We ran a calculation of effective masses (r²SCAN on HSE06's structure, without spin-orbit coupling) on BaCu2SnS4 (P3121) and found that its m*_DOS,e is 0.18 m0, its DOS effective mass m_d* for holes is 1.47 m0, its avg. m_h* is 1.24 m0, its minimum interband spacing to the next-higher band over near-edge electron states is 0.77 eV, its m*_e along the lightest axis is 0.19 m0 and its electron effective mass in the heaviest direction is 0.21 m0. When L21 Ru2MnGa is calculated with r²SCAN, the formation energy is -0.33 eV per atom. We ran r²SCAN on intermetallic FeCo4Ga(11-2) (C2/m, monoclinic) and found that its electron work function is 4.73 eV. When Sr2RhZn (P21/m) is calculated with r²SCAN, the V/N is 28.3 Å^3/atom. We ran r²SCAN on intermetallic Au7ZnAl2 (I4/mmm, tetragonal) and found that its shear modulus G is 22 GPa and its tensile modulus is 61 GPa. We ran r²SCAN+rVV10 on ScAuGe (P63mc) and found that its formation energy is -0.79 eV per atom. We ran r²SCAN+rVV10 on H_i in Cd2ZnTe2Se (Cmc21, orthorhombic) (remark: may include the filling of a band) and found that its E_b of one added H atom is -2.27 eV. When Sb4Te3Se3 (Cm, monoclinic) is calculated with G₀W₀@r²SCAN, the calculated electronic energy gap E_g in the G0W0 approximation is 0.05 eV. As measured, Sb2Se1.5Te1.5 (alloy) has an optical gap of 0.09 eV (optical properties). We ran r²SCAN+rVV10 on ScCuSn (P63mc) and found that its formation energy is -0.61 eV per atom. When the mercury cadmium sulfide Hg3CdS4 (I-42m, tetragonal) is calculated with HSE06+D3, the calculated E_g^dir is 0.86 eV, the calculated band gap with SOC is 0.83 eV, the calculated density is 7.05 g/cm³ and the formation energy ΔE_cp relative to the most competing phases is 8 meV atom⁻¹. We ran r²SCAN on intermetallic Fe4Ni5(100) (I4/mmm, tetragonal) and found that its surface energy is 2.47 J/m². When the barium cobalt oxide Ba2CoO4 (Pnma, orthorhombic) is calculated with r²SCAN, the calculated E_g^dir is 1.42 eV. When YNiSi3 (Cmmm) is calculated with r²SCAN, at 300 K with vibrations, the r2SCAN volume at 300 K including vibrational effects is 16.42 Å^3/atom. Experiment gives YNiSi3 (Amm2) a volume of 16.59 Å³/atom (diffraction). When Li6Er(BO3)3 (P21/c, monoclinic) is calculated with r²SCAN, the energy of the self-trapped electron level below the conduction band edge is 3.54 eV and the self-trapping energy E_ST for electrons is 0.86 eV. We ran a fit to the RPA's screening (on r²SCAN's bands) on Al3O3N (R-3m, rhombohedral) and found that its range-separation parameter of the model dielectric function is 1.47 Å⁻¹. We ran r²SCAN on the cerium ruthenium boride CeRu3B2 (P6/mmm, hexagonal) and found that its V/N is 13.1 Å^3/atom. When CeRu3B2 (P6/mmm) is measured, the volume is 13.19 Å³/atom (diffraction). We ran r²SCAN on the (511) surface of Aurivillius-phase SrBi2Ta2O9 (Cmc21) and found that its surface energy is 1.13 J/m². We ran r²SCAN on LiPd6As (I4/mmm) and found that its magnetic moment is 0.00 μB per atom. We ran r²SCAN+rVV10 on neutral v_Se in bismuth copper selenide Bi4Cu4Se9 (Pnma, orthorhombic) and found that its M_tot(with vacancy) − M_tot(pristine) is 0.00 μB. When intermetallic LaRh2Sn4 (Pnma, orthorhombic) is calculated with r²SCAN, the formation energy is -0.68 eV per atom. When tetragonal CsAuI3 perovskite (I4/mmm, tetragonal) is calculated with r²SCAN+rVV10, the formation energy is -0.82 eV per atom. When the chromium zirconium tungsten nitride CrZr24W7N48 (Cm, monoclinic) is calculated with r²SCAN, the shear modulus G is 81 GPa and the tensile modulus is 213 GPa. We ran r²SCAN on the titanium nickel silicide Ti3NiSi3 (C2/m, monoclinic) and found that its mean formation energy of a set of vacancies is 1.88 eV. When Ti6Si2B(11-20) (P-62m, hexagonal) is calculated with GGA-PBEsol, the surface energy is 2.46 J/m². We ran r²SCAN on the rubidium manganese telluride Rb2MnTe2 (Ibam, orthorhombic) and found that its magnetic moment is 0.00 μB per atom. We ran RPBE on intermetallic Pt3Ag2(0001) (R-3m, rhombohedral) (remark: on (0001), next to Pt) and found that its activation barrier E_a for dissociating gaseous H2 on the surface, calculated with the RPBE functional is 0.41 eV, its RPBE transition-state energy for H2 dissociation is 0.41 eV and its dissociative chemisorption energy of H2 with fragments on neighbouring sites at the RPBE level is -0.68 eV. When the (201) surface of Pd8Ge2P (C2/m) is calculated with RPBE, the E_ads(H) from RPBE is -0.03 eV, the RPBE adsorption energy of OH is 0.66 eV and the RPBE ΔΔE_ads (H − OH) is -0.69 eV. We ran r²SCAN on W2Ni3Si Laves phase(11-23) and found that its surface energy is 3.21 J/m². When the hafnium telluride Hf3Te (I-4, tetragonal) is calculated with r²SCAN+rVV10, the V/N is 21.8 Å^3/atom. When 1T-rhodium ditelluride is calculated with rev-vdW-DF2, the calculated density is 8.20 g/cm³, the formation energy ΔE_cp relative to the most competing phases is 27 meV atom⁻¹ and the density of states at the Fermi level is 0.56 per eV per atom. In the lab, RhTe2 (P-3m1) shows a density of 8.26 g/cm³ (X-ray density). When intermetallic Dy2ThGa4 (Immm, orthorhombic) is calculated with r²SCAN (remark: 4f levels left out), the calculated E_g is 0.00 eV. We ran r²SCAN on the hafnium titanium nitride Hf3TiN4 (R-3m, rhombohedral) and found that its magnetic moment is 0.00 μB per atom.